Calculated properties

With r2SCAN+rVV10, we obtain for an atomically thin sheet of GeSb2Se2Te2 (R3m) (layer count 1) (remark: doubtful) an electron affinity of 3.97 eV.
Calculations on Ge2Si2TaTi (F222) with MACE-MPA-0 (machine-learned potential) yield an average volume per atom of 15.2 Å³ per atom.
With rev-vdW-DF2, we obtain for ordered Ta0.5Nb0.5As0.5P0.5 (Imm2) a density of states within about 0.4 eV of the Fermi energy of 0.234 states/eV per atom.
With GGA-PBEsol, we obtain for the (11-20) AgCo surface (P-6m2) (5.3 Å thick film) a vacuum work function of 4.40 eV.
Calculations on ferroelectric lithium niobate with HSE yield a computed bandgap of 4.87 eV. When LiNbO3 (R3c) is measured, the band gap is 3.76 eV (powder, diffuse reflectance).
Calculations on Pb_{Al} in scandium aluminate (R3c) (with 12.5% lead) with r²SCAN yield a total spin moment per cell of 1 μB and a maximum site-projected spin moment of 0.139 μB.
With PBE+D3(BJ), we obtain for an atomically thin sheet of Bi2MnSe2Te2 (R-3m) (layer count 1) an average nearest-neighbor distance ⟨d_NN⟩ of 2.854 angstrom, a distance between the outermost atomic planes of 10.58 angstrom and a unit-cell parameter a of 4.159 angstrom.
With PW91, we obtain for B2PN (P-4m2) (remark: doubtful: it includes the strain energy of another functional's geometry) a ΔE_mix vs. F-43m BN and F-43m BP of 519.1 meV/atom.
With PET-OMat-S (machine-learned potential), we obtain for the (010) ordered CaSn0.5Ge0.5 surface (Amm2) (7.1 Å thick film) a surface energy σ of 0.76 J/m².
With GGA-PBE, we obtain for S substituting for N (next to 3 Al and 1 In) in ScIn3Al2N6 (P3m1) (1 in 24) (remark: doubtful: the moment doesn't fit the electron count, so bands are partly filled on this k-mesh) a total spin moment per cell of 0.544 μB and a maximum site-projected spin moment of 0.022 μB.
Calculations on neutral V_{Ta} in NNbTa (P3m1) (27 atoms per supercell, pure elements as reference) with GGA-PBEsol yield a ΔE_f of 2.79 eV.
With GGA-PBE, we obtain for In_{Cd} in ordered LiMg0.5Cd0.5Ag2 (R-3m) (1 of 4 replaced) a unit-cell parameter a of 4.647 angstrom, a lattice constant c of 22.74 angstrom, an average distance from the dopant site to its 8 nearest neighbors of 2.873 angstrom and a relative change in mean atomic volume of 0.193 %.
Calculations on an atomically thin sheet of 1T-chromium ditelluride (layer count 1) with DFT-LDA (remark: doubtful: it includes the strain energy of another functional's geometry) yield a formation enthalpy of 0.07 eV atom⁻¹.
Calculations on Cd substituting for Li (site 5 of 6) in KNaLi6Pb2O8 (P1) (1 in 12) with r²SCAN yield a computed width of the largest electronic gap close to E_F of 1.556 eV and a computed energy gap between occupied and unoccupied states of 0.000 eV.
Calculations on a neutral In-on-Al antisite (site 1 of 3) in Al3InP2Sb2 (P1) (32-atom cell) with GGA-PBE yield an average displacement of first-nearest-neighbor atoms away from the defect site of 0.137 angstrom and a maximum host-atom displacement of 0.140 angstrom.
With GGA-PBEsol, we obtain for the (110) CHf2N surface (P4/mmm) (4.5 Å thick film) a surface energy σ of 1.97 J/m².